DFT results

formula  space group  case  measured  theory  remark  result
Ti2Pt2GeC  R3m, No. 160  -  -  B3LYP  -  calculated minimum direct energy gap 1.714 eV
NbVAu2  P4/mmm, No. 123  (110) plane strained biaxially by +1.5%, remaining dimensions unchanged  -  DFT (r2SCAN)  -  electronic density of states near the Fermi level (within about 0.2 eV) 1.101 states/eV per atom; Fermi-surface average of v_F 3.454 10⁵ m/s; strain energy per atom 8.848 meV per atom; mean in-plane stress σ_∥ (positive = tensile) 5.684 GPa
tolovkite (IrSbS)  P213  -  IrSbS (Pca21): volume = 18.23 Å³/atom (diffraction)  LAK  -  V/N 19.5 Å³/atom
MgBeGe2P4  I-4, No. 82  -  -  hybrid DFT (HSE06)  -  calculated band gap 1.96 eV
Mg3CdS4  P-4m2  -  -  hybrid DFT (HSE06)  -  mass density 2.785 g/cm³; average nearest-neighbor distance 2.465 Å; unit cell dimension a 4.050 Å; c-axis lattice parameter 11.40 Å; ⟨d⟩ from the S site to its 4 NNs 2.476 Å
BaMgAlSn2  I-4m2  -  -  DFT (r2SCAN)  -  lowest q = 0 optical phonon frequency ν_opt (minus sign if imaginary) 45.23 cm^-1
L10 iron platinum  P4/mmm, No. 123  under 12 GPa  FePt (tetragonal, P4/mmm) at ambient pressure: a = 2.72, c = 3.72 Å (primitive tetragonal cell, X-ray powder diffraction); FePt (tetraferroplatinum, P4/mmm) at ambient pressure: density = 15.07 g/cm³  DFT (r2SCAN)  -  unit cell dimension a 2.686 Å; c-axis lattice parameter 3.672 Å; mass density 15.72 g/cm³; average nearest-neighbor distance 2.642 Å; minimum first-shell distance around Fe 2.642 Å; maximum first-shell Fe–neighbour separation r_max 2.686 Å
Hf4P  Pm-3m, No. 221  -  -  DFT-PBEsol  -  V/N 22.0 Å³/atom
SrPd2Sb  R-3m  -  -  BEEF-vdW  -  calculated band gap 0.00 eV
Pd4Ag4AlGa  Cmmm, No. 65  -  -  DFT (r2SCAN)  -  bulk modulus 134 GPa
wurtzite indium monoarsenide  P63mc, No. 186  ε_[0001] = -0.8%, uniaxial  InAs (wurtzite, P63mc): band gap = 0.48 eV (nanostructure, 10 K, polarized photocurrent spectroscopy)  evGW0@r²SCAN  -  calculated minimum direct energy gap 0.419 eV
BaSr3O4  P63/mmc, No. 194  -  -  hybrid DFT (HSE06)  -  calculated band gap 3.84 eV
GaAl3N4  P-43m, No. 215  biaxial ε_∥ = -0.75%, (001) plane  -  LAK  -  strain energy per atom 1.268 meV per atom; mean in-plane stress σ_∥ (positive = tensile) -2.373 GPa
CuHg2InTe4  Cm, No. 8  -  -  N12  -  V/N 32.6 Å³/atom
zinc-blende AlP  F-43m  -2.4% biaxial strain in the (111) plane  unstrained AlP (F-43m): band gap = 2.45 eV (300 K)  r²SCANh  -  calculated band gap 2.19 eV
MgHgZnTe3  Cm, No. 8  -  -  HISS  -  calculated band gap 2.01 eV
GaAlSe3  R32, No. 155  -  -  PET-OMAD-S (machine-learned potential)  -  G_Hill 29.17 GPa; modulus of elasticity (Hill average) 77.51 GPa; C11 124.5 GPa; C12 60.40 GPa; C13 45.58 GPa; C33 126.3 GPa
InGeCrF6  P3  -  -  r²SCAN+rVV10  doubtful  maximum spin magnetic moment on a single atom 2.514 μB
thallium thiogallate  I4/mcm, No. 140  -  -  PET-OMAD-S (machine-learned potential)  -  G_Hill 13.23 GPa; modulus of elasticity (Hill average) 34.47 GPa; C11 60.40 GPa; C12 22.54 GPa; C13 2.03 GPa; C33 88.61 GPa
Ca2TeI2  R-3m, No. 166  in the Sr2TeI2 lattice  -  r²SCAN+rVV10  without LO-TO splitting  maximum zone-center phonon frequency (no LO-TO splitting) 201 cm^-1
CsKTl2Pb2  P4mm, No. 99  -  -  DFT-PBEsol  doubtful  electronic density of states near the Fermi level (within about 0.2 eV) 0.337 states/eV per atom
B2 AuMg  Pm-3m  +0.75% biaxial strain in the (001) plane  -  HSE12+SOC  doubtful: the k-mesh, or the interpolation on it, may be too coarse; without LO-TO splitting  maximum zone-center phonon frequency (no LO-TO splitting) 200 cm^-1
CdBe3S3Se  Pmm2, No. 25  -  -  DFT (LDA)  -  lowest q = 0 optical phonon frequency ν_opt (minus sign if imaginary) 69.50 cm^-1
ScRhCuSi2  F222, No. 22  -  -  AM05  -  electronic density of states near the Fermi level (within about 0.4 eV) 0.570 states/eV per atom
PtRh  R-3m, No. 166  -  -  vdW-DF-cx  -  electronic density of states near the Fermi level (within about 0.2 eV) 1.734 states/eV per atom; Fermi-surface average of v_F 4.234 10⁵ m/s; direction-averaged ω_p 8.672 eV; Drude plasma frequency for light polarized in the basal plane 8.471 eV; intraband plasma frequency ω_p (E ∥ c) 9.059 eV; bulk resistivity × MFP, directional mean 3.505 10⁻¹⁶ Ω m²
LaInS2  Amm2, No. 38  -  -  DFT-PBEsol  -  ΔE_f -1.48 eV atom⁻¹
Mg2PtO4  Pbam, No. 55  -  -  optB86b-vdW  -  V/N 10.3 Å³/atom
AlIn5P6  P-31m, No. 162  -  -  DFT (r2SCAN)  -  calculated band gap 0.00 eV
AsNO  Cc, No. 9  -  -  PBEsol+D3(BJ)  -  V/N 14.3 Å³/atom
Ge4S2SeTe  Cm  at 1 GPa  -  B3LYP  -  calculated band gap 0.92 eV
CaYC4  Cmmm, No. 65  ε_[001] = +1%, uniaxial  -  DFT (r2SCAN)  -  electronic density of states near the Fermi level (within about 0.2 eV) 0.148 states/eV per atom; strain energy per atom 0.737 meV per atom; uniaxial stress (+ tensile, − compressive) 1.548 GPa
Ga2SSe2  Imm2, No. 44  (001) plane strained biaxially by +2%, remaining dimensions unchanged  -  DFT (r2SCAN)  -  calculated band gap 1.71 eV